DFT results

Formula  Symmetry  System  Functional  Result  experiment
orthorhombic Al2B3N5  Imm2, No. 44  -  PET-OMAD-S+D3(BJ) (machine-learned potential)  mean κ_lat (T = 300 K) 109.8 W/m-K; isotopically pure lattice thermal conductivity κ_pure at 300 K, averaged over x, y and z 113.8 W/m-K  -
tetragonal Ag2MgSnTe4  I-4, No. 82  -  PET-MAD-S 1.6 (machine-learned potential)  mean κ_lat (T = 300 K) 1.330 W/m-K; phonon thermal conductivity perpendicular to the c-axis at 300 K 1.326 W/m-K; c-axis lattice thermal conductivity at 300 K 1.337 W/m-K; isotopically pure lattice thermal conductivity κ_pure at 300 K, averaged over x, y and z 1.337 W/m-K  -
tetragonal zircon BiVO4  I41/amd  -  r2SCAN  mean κ_lat (T = 300 K) 2.237 W/m-K; phonon thermal conductivity perpendicular to the c-axis at 300 K 1.886 W/m-K; c-axis lattice thermal conductivity at 300 K 2.941 W/m-K; isotopically pure lattice thermal conductivity κ_pure at 300 K, averaged over x, y and z 2.238 W/m-K  BiVO4 (C2/c): thermal conductivity = 1.74 W/(m K) (polycrystal, 96% dense, 295 K, laser flash diffusivity with DSC heat capacity)
GaAl5N6  P3m1  -1% uniaxial strain along [0001]  PET-OMat-S (machine-learned potential)  mean κ_lat (T = 300 K) 119.0 W/m-K; phonon thermal conductivity perpendicular to the c-axis at 300 K 146.1 W/m-K; c-axis lattice thermal conductivity at 300 K 64.68 W/m-K; isotopically pure lattice thermal conductivity κ_pure at 300 K, averaged over x, y and z 122.9 W/m-K  -
orthorhombic ordered Cd0.4Zn0.6O  Imm2, No. 44  -  PET-OMAD-S (machine-learned potential)  mean κ_lat (T = 300 K) 10.21 W/m-K; isotopically pure lattice thermal conductivity κ_pure at 300 K, averaged over x, y and z 10.65 W/m-K  -
AlSb  P42/mnm  -  PET-MAD-S 1.6+D3(BJ) (machine-learned potential)  mean κ_lat (T = 300 K) 16.54 W/m-K; phonon thermal conductivity perpendicular to the c-axis at 300 K 14.29 W/m-K; c-axis lattice thermal conductivity at 300 K 21.05 W/m-K; isotopically pure lattice thermal conductivity κ_pure at 300 K, averaged over x, y and z 16.82 W/m-K  AlSb (F-43m): thermal conductivity = 60 W/(m K) (298 K, undoped), thermal conductivity = 0.56 W/(cm K), or 56 W/(m K); AlSb (sphalerite, F-43m): thermal conductivity = 60 W/(m K) (300 K)
orthorhombic Al2BGaP4  Amm2, No. 38  -  PET-OMAD-S (machine-learned potential)  mean κ_lat (T = 300 K) 29.41 W/m-K; isotopically pure lattice thermal conductivity κ_pure at 300 K, averaged over x, y and z 30.17 W/m-K  -
hexagonal Ca2ClN  P63/mmc, No. 194  -  PET-OMat-S (machine-learned potential)  mean κ_lat (T = 300 K) 5.979 W/m-K; phonon thermal conductivity perpendicular to the c-axis at 300 K 7.547 W/m-K; c-axis lattice thermal conductivity at 300 K 2.843 W/m-K; isotopically pure lattice thermal conductivity κ_pure at 300 K, averaged over x, y and z 6.171 W/m-K  -
hexagonal FLaS  P-6m2, No. 187  -  PET-MAD-S 1.6 (machine-learned potential)  mean κ_lat (T = 300 K) 6.153 W/m-K; phonon thermal conductivity perpendicular to the c-axis at 300 K 5.905 W/m-K; c-axis lattice thermal conductivity at 300 K 6.650 W/m-K; isotopically pure lattice thermal conductivity κ_pure at 300 K, averaged over x, y and z 6.159 W/m-K  -
Cd3ZnS3Se  P3m1  -  PET-OMAD-S+D3(BJ) (machine-learned potential)  mean κ_lat (T = 300 K) 3.575 W/m-K; phonon thermal conductivity perpendicular to the c-axis at 300 K 3.840 W/m-K; c-axis lattice thermal conductivity at 300 K 3.045 W/m-K; isotopically pure lattice thermal conductivity κ_pure at 300 K, averaged over x, y and z 3.648 W/m-K  -
tetragonal InLuN4Sc2  I4/mmm, No. 139  -  r2SCAN  mean κ_lat (T = 300 K) 14.78 W/m-K; phonon thermal conductivity perpendicular to the c-axis at 300 K 15.60 W/m-K; c-axis lattice thermal conductivity at 300 K 13.14 W/m-K; isotopically pure lattice thermal conductivity κ_pure at 300 K, averaged over x, y and z 14.79 W/m-K  -
zincblende TeZn  -  -  PBEsol  mean κ_lat (T = 300 K) 22.68 W/m-K; isotopically pure lattice thermal conductivity κ_pure at 300 K, averaged over x, y and z 23.95 W/m-K  thermal conductivity = 0.18 W/(cm K), or 18 W/(m K) (cubic, 300 K)
hexagonal ordered CdS0.5Se0.5  P63mc, No. 186  -  PET-OMAD-S (machine-learned potential)  mean κ_lat (T = 300 K) 6.540 W/m-K; phonon thermal conductivity perpendicular to the c-axis at 300 K 6.884 W/m-K; c-axis lattice thermal conductivity at 300 K 5.853 W/m-K; isotopically pure lattice thermal conductivity κ_pure at 300 K, averaged over x, y and z 6.712 W/m-K  -
tetragonal SiTe2  I-42d, No. 122  +1.6% uniaxial strain along [001]  PET-OMat-S (machine-learned potential)  mean κ_lat (T = 300 K) 1.443 W/m-K; phonon thermal conductivity perpendicular to the c-axis at 300 K 1.388 W/m-K; c-axis lattice thermal conductivity at 300 K 1.552 W/m-K; isotopically pure lattice thermal conductivity κ_pure at 300 K, averaged over x, y and z 1.476 W/m-K  -
cubic MgS  F-43m, No. 216  -  r2SCAN  mean κ_lat (T = 300 K) 44.13 W/m-K; isotopically pure lattice thermal conductivity κ_pure at 300 K, averaged over x, y and z 46.85 W/m-K  -
orthorhombic ordered Hf0.5Zr0.5O2  Cmmm, No. 65  at 3 GPa  PET-OMAD-S (machine-learned potential)  mean κ_lat (T = 300 K) 17.45 W/m-K; isotopically pure lattice thermal conductivity κ_pure at 300 K, averaged over x, y and z 17.60 W/m-K  -